Calculated properties

DFT (LDA) gives C54 TiSi2 in Fddd an energy of formation of -0.67 eV/atom. Experiment gives TiSi2 (Fddd) a formation enthalpy of -170.9 kJ/mol (powder, high-temperature calorimetry). PET-OMAD-S (machine-learned potential) predicts that HgZnSeTe in P3m1, trigonal has an energy of formation of -0.33 eV/atom. DFT-PBEsol predicts that Fe6Sn3Si2Ge in P-6m2, hexagonal has an energy of formation of -0.14 eV/atom. SevenNet-0 (machine-learned potential) gives GaBAs2 in R3m, rhombohedral an energy of formation of 0.00 eV/atom. DFT-r2SCAN gives Lu2S3 in R-3c an energy of formation of -2.34 eV/atom. PET-MAD-S 1.6+D3(BJ) (machine-learned potential) gives InSc2N3 in Immm, orthorhombic an energy of formation of -1.53 eV/atom. MACE-MPA-0 (machine-learned potential) gives Sc3P2 in P4/m an energy of formation of -1.23 eV/atom. DFT (LDA) predicts that CsPbBr2Cl in P4/mmm, tetragonal has an energy of formation of -1.55 eV/atom. PET-OMAD-S (machine-learned potential) predicts that Ti3Ta3Al2C4 in P3m1, trigonal has an energy of formation of -0.75 eV/atom. DFT (LDA) predicts that alpha-SnO has an energy of formation of -1.51 eV/atom. As measured, it has a formation enthalpy of -68.4 kcal/mol (single crystal, 298 K). PET-OMat-S (machine-learned potential) gives IrPdGe2 in Pmc21, orthorhombic an energy of formation of -0.40 eV/atom. vdW-DF-cx predicts that a free-standing 2D crystal of Hf4S5Se3 in Cm, monoclinic (layer number N = 1) (remark: doubtful: it includes the strain energy of another functional's geometry) has an energy of formation of -1.56 eV/atom. PET-OMAD-S (machine-learned potential) gives orthorhombic RuB2 an energy of formation of -0.32 eV/atom. DFT-PBEsol predicts that HfWN2 in P-6, hexagonal has an energy of formation of -1.28 eV/atom. MACE-MPA-0 (machine-learned potential) predicts that Na2LiTlTe3 in P4/mmm, tetragonal has an energy of formation of -0.56 eV/atom. r2SCAN+rVV10 predicts that a free-standing 2D crystal of HfZrS4 in C2/m, monoclinic (layer number N = 1) (remark: doubtful: it includes the strain energy of another functional's geometry) has an energy of formation of -1.80 eV/atom. DFT-PBE gives Al5InAs2P4 in P1 (remark: doubtful: it includes the strain energy of another functional's geometry) an energy of formation of -0.52 eV/atom. DFT-PBE gives LaTaO4 in Cmc21, orthorhombic (remark: doubtful: it includes the strain energy of another functional's geometry) an energy of formation of -3.25 eV/atom. MS2 predicts that LaEuV2O8 in I-4m2, tetragonal (remark: doubtful: it includes the strain energy of another functional's geometry) has an energy of formation of -3.02 eV/atom. RPBE gives ScTaRu2Si2 in Pmn21 (remark: doubtful: it includes the strain energy of another functional's geometry) an energy of formation of -0.72 eV/atom. DFT-r2SCAN predicts that TiWO5 in Pmn21, orthorhombic (remark: doubtful: it includes the strain energy of another functional's geometry) has an energy of formation of -2.64 eV/atom. DFT (LDA) gives TiMo2 in Fmmm, orthorhombic (remark: doubtful: it includes the strain energy of another functional's geometry) an energy of formation of -0.09 eV/atom. PBE+D3(BJ) predicts that a free-standing 2D crystal of In2TeSe in Cm, monoclinic (layer number N = 1) has an energy of formation of -0.29 eV/atom. DFT-PBEsol gives Pb3Zr2TiO9 in Pm, monoclinic an energy of formation of -2.51 eV/atom.